(041)-oriented Pd6Hg2Sb surface (space group Cmmm) by r²SCAN -> work function 4.72 eV
(100)-oriented WNiPt surface (space group Ama2), without spin polarization by r²SCAN -> work function 5.24 eV
(130)-oriented CrB-type TaB surface by r²SCAN -> work function 4.67 eV; vs expt.: TaB (Cmcm): work function 2.9 eV
(331)-oriented LiPt2Be surface (space group Fm-3m) by r²SCAN -> work function 4.04 eV
WCo2Rh (space group Cmcm), (221) surface by r²SCAN -> work function 4.83 eV
(-221)-oriented MnFe4Ga surface (space group P-1) by r²SCAN -> work function 4.59 eV
(0001)-oriented Y2C surface (space group P-3m1) by r²SCAN -> work function 3.58 eV; vs expt.: Y2C (R-3m): work function 2.9 eV (polycrystal, photoelectron spectroscopy)
(001)-oriented V5GaC2 surface (space group Immm) by r²SCAN -> work function 4.50 eV
(01-12)-oriented Fe2Co surface (space group P-3m1) by r²SCAN -> work function 4.32 eV
(001)-oriented Cr3Nb9S16 surface (space group C2/m) by r²SCAN -> work function 4.35 eV
LuRh2Pb (space group Fm-3m), (211) surface by PBEsol -> work function 3.79 eV
(101)-oriented FeCo2Si3 surface (space group Pnma) by r²SCAN -> work function 4.97 eV
(10-1)-oriented Ta2Co2GeSi surface (space group P21/m), without spin polarization by r²SCAN -> work function 4.29 eV
(01-15)-oriented NiAlO2 surface (space group R-3m), without spin polarization by LDA -> work function 4.96 eV
Ta2ReAu2 (space group I4/mmm), (112) surface by r2SCAN+rVV10 -> work function 4.44 eV
(111)-oriented Pd3Ge surface (space group Pnma) by r²SCAN -> work function 4.61 eV
(001)-oriented Ba6Hf4Nb4O19 surface (space group I4/mmm) by r²SCAN -> work function 1.30 eV
Ti2GaC MAX phase (space group P63/mmc), (10-10) surface by r²SCAN -> work function 3.96 eV
(100)-oriented Pd8Cu7In3 surface (space group Cmmm) by r2SCAN+rVV10 -> work function 4.59 eV
(001)-oriented CsBa2CaGe4 surface (space group Pmmn) by r²SCAN -> work function 1.06 eV
TiW2Au (space group P4/nmm), (001) surface by r²SCAN -> work function 4.96 eV
(011)-oriented Ni5Be6 surface (space group Immm), without spin polarization by r²SCAN -> work function 4.40 eV
CrMnSi2 (space group P21), (100) surface by r2SCAN+rVV10 -> work function 4.34 eV
(0001)-oriented K6YZr4Se10 surface (space group R-3m) by r2SCAN+rVV10 -> work function 3.04 eV
(201)-oriented L10 PtCd surface by r²SCAN -> work function 4.35 eV
(001)-oriented Ta3Cd surface (space group P4/nmm) by r²SCAN -> work function 4.06 eV
(10-10)-oriented ScNbN2 surface (space group P63/mmc) by PBEsol -> work function 3.25 eV
V8O15 (space group P-1), (-111) surface by r²SCAN -> work function 5.49 eV
(101)-oriented Sc3V7C8 surface (space group I4/m) by PBEsol -> work function 3.26 eV
(101)-oriented RhHg2 surface (space group P4/mmm) by r2SCAN+rVV10 -> work function 4.46 eV
(0001)-oriented Ta2Ga2C surface (space group P-3m1) by r²SCAN -> work function 4.41 eV
(010)-oriented Sc5AsSe4 surface (space group Immm) by r²SCAN -> work function 3.12 eV